DFT results

| Compound | Symmetry | System | Theory | Result | experiment |
|---|---|---|---|---|---|
| As1 Ga1 In2 P2 | Cm | - | DFT-r2SCAN | lattice constant a 13.65 Å; lattice constant b 4.102 Å; lattice constant c 5.834 Å | - |
| Ca1 Si3 Zn4 | P4/mmm | - | DFT-r2SCAN | lattice constant a 4.239 Å; lattice constant c 7.757 Å | - |
| Ni3 Ru1 Si4 Ti4 | Pm | Sb_Si (site 4 of 4), substitution level 1/8 | DFT-r2SCAN | lattice constant a 6.243 Å; lattice constant b 3.733 Å; lattice constant c 7.090 Å; mean distance from the doped site to its 9 nearest neighbours 2.637 Å; change in volume per atom 3.178 % | - |
| Cu5 Ni2 | Immm | - | DFT-PBEsol | lattice constant a 2.496 Å; lattice constant b 3.528 Å; lattice constant c 17.46 Å; density 9.399 g/cm³; mean distance to the nearest neighbour 2.477 Å; mean distance from Ni to its 12 nearest neighbours 2.491 Å | - |
| B2 PdCu | - | Si_Cu, substitution level 1/16 | DFT-r2SCAN | lattice constant a 2.977 Å; mean distance from the doped site to its 8 nearest neighbours 2.495 Å; change in volume per atom -0.224 % | - |
| Fe1 Mn7 | Fm-3m | substitutional vanadium impurity at the Mn site (next to 12 Mn), substitution level 1/28 | DFT-PBEsol | lattice constant a 6.935 Å; mean distance from the doped site to its 12 nearest neighbours 2.506 Å; change in volume per atom 0.748 % | - |
| ordered In0.375Ga0.625As | Fmm2 | Sb_As (next to 4 Ga), substitution level 1/16 | DFT-r2SCAN | lattice constant a 8.288 Å; lattice constant b 8.291 Å; lattice constant c 23.45 Å; mean distance from the doped site to its 4 nearest neighbours 2.614 Å; change in volume per atom 1.513 % | - |
| ordered Ga0.75Al0.25N | Pmm2 | - | DFT-r2SCAN | lattice constant a 3.158 Å; lattice constant b 6.317 Å; lattice constant c 4.463 Å | - |
| Fe2 Pt9 V1 | P4/mmm | - | DFT-r2SCAN | lattice constant a 3.889 Å; lattice constant c 11.68 Å | - |
| SrZnC2O6 | R-3 | - | DFT-HSE06 | lattice constant a 4.910 Å; lattice constant c 16.80 Å | - |
| Ni1 O4 V1 | C2/c | - | DFT-PBEsol | lattice constant a 5.452 Å; lattice constant b 8.069 Å; lattice constant c 5.935 Å | - |
| Mo1 N3 Ta2 | Pmc21 | - | DFT-r2SCAN | lattice constant a 2.892 Å; lattice constant b 8.934 Å; lattice constant c 5.200 Å; density 12.36 g/cm³; mean distance to the nearest neighbour 2.060 Å; shortest distance between two atoms 1.998 Å | - |
| Cu2 Hg1 S4 Si1 | Pmn21 | - | DFT-HSE06 | lattice constant a 7.629 Å; lattice constant b 6.517 Å; lattice constant c 6.290 Å | a = 7.592, b = 6.484, c = 6.269 Å (cell quoted from ICSD entry 627928, on the paper's own axes) |
| Sr5Ge3 | I4/mcm | Si substituting for Ge (8-fold site), 1 in 12 | DFT-r2SCAN | lattice constant a 8.151 Å; lattice constant c 15.81 Å; mean distance from the doped site to its 8 nearest neighbours 3.462 Å; change in volume per atom -0.116 % | - |
| alpha-Sn | Fd-3m | Fe substituting for Sn, 3.12% Fe | DFT-r2SCAN | lattice constant a 6.532 Å; mean distance from the doped site to its 4 nearest neighbours 2.636 Å; change in volume per atom -1.543 % | - |
| Bi1 Sb1 Sc2 Te6 | - | Br_Te (site 1 of 6) in a sheet, substitution level 1/12 | DFT-r2SCAN | lattice constant a 4.275 Å; lattice constant b 7.308 Å; height between the outermost atoms 7.268 Å; mean distance from the doped site to its 3 nearest neighbours 2.850 Å; change in area per atom -0.719 % | - |